According to BLYP, BaAlGeH in P3m1 (remark: doubtful) has a directionally averaged hole effective mass (harmonic mean) of 0.267 m_e.
Experiment gives BaBrF (P4/nmm) a volume of 25.20 Å³/atom (diffraction). At the PET-OMAD-S (machine-learned potential) level, matlockite-type BaBrF in P4/nmm shows an average volume per atom of 24.6 Å³ per atom.
According to GFN1-xTB (tight binding), trigonal B8NP7 in P3m1 has an empirical-model Hv of 22.24 GPa, a v_L (polycrystal) of 11.23 km s⁻¹, a speed of sound (shear waves, polycrystal) of 7.053 km s⁻¹ and a θ_D^el of 1036 K.
According to DFT-PBEsol, tetragonal CuIrMo2 in P4mm has a formation energy of 0.16 eV per atom.
According to DFT (r2SCAN), rock-salt BaS in Fm-3m has a directionally averaged hole effective mass (harmonic mean) of 0.601 m_e.
When unstrained CdTe (zinc blende, F-43m) is measured, the band gap is 1.5 eV. At the PBE0 level, zinc-blende CdTe in F-43m (-2.4% biaxial strain in the (001) plane) shows a calculated smallest direct gap of 2.116 eV.
Experimentally, Mg2O4Si (forsterite, Pnma) at ambient pressure has a band gap of 8.4 eV (single crystal). According to BLYP, ringwoodite (Mg2O4Si) (under 2.5 GPa) has a calculated smallest direct gap of 5.457 eV.
When ClCs (Pm-3m) at ambient pressure is measured, the volume is 34.84 Å³/atom (diffraction). At the DFT-PBEsol level, α-ClCs (under 1.5 GPa) shows an average volume per atom of 31.5 Å³ per atom.
When AgAlO2 (Pna21) is measured, the band gap is 2.95 eV (powder). At the HSE03 level, AgAlO2 in P63/mmc shows a calculated bandgap of 2.67 eV.
According to DFT-PBEsol, hexagonal N2TaTi in P-6m2 (in the HfTaN2 lattice) has an ab-plane electron-phonon resistivity at 300 K of 53.76 micro-ohm cm, a c-axis resistivity due to electron-phonon scattering at 300 K of 22.75 micro-ohm cm, a λ_ep of 0.544 and an electronic mean free path at T = 300 K of 3.744 nm.
At the DFT-PBEsol level, cooperite (PtS) (-0.75% uniaxial strain parallel to [001]) shows a B_0 of 152 GPa.
According to GW (G0W0 from PBE), HfNiGe in F-43m has a calculated bandgap of 1.22 eV.
In experiments on SZn (2H, P63mc) at ambient pressure, the band gap is 3.91 eV (2 K, gap at Gamma). At the DFT-PBEsol level, wurtzite SZn in P6_3mc (under 5 GPa) shows a calculated smallest direct gap of 2.405 eV.
According to DFT-PBEsol, monoclinic Ba2BrN in C2/m has a G_Hill of 18.88 GPa, a modulus of elasticity (Hill average) of 49.48 GPa, an ω_max(Γ) of the simulation cell of 347.6 cm^-1, a ν_H of 0.310, a v_L (polycrystal) of 3.555 km s⁻¹ and a speed of sound (shear waves, polycrystal) of 1.865 km s⁻¹.
At the DFT-PBEsol level, L12 Ga3Sc in Pm-3m (remark: doubtful) shows a ⟨v_F⟩ of 6.174 10⁵ m/s.
According to DFT-PBEsol, tetragonal Hg2Pd in P4/mmm has a θ_D^el of 174.2 K.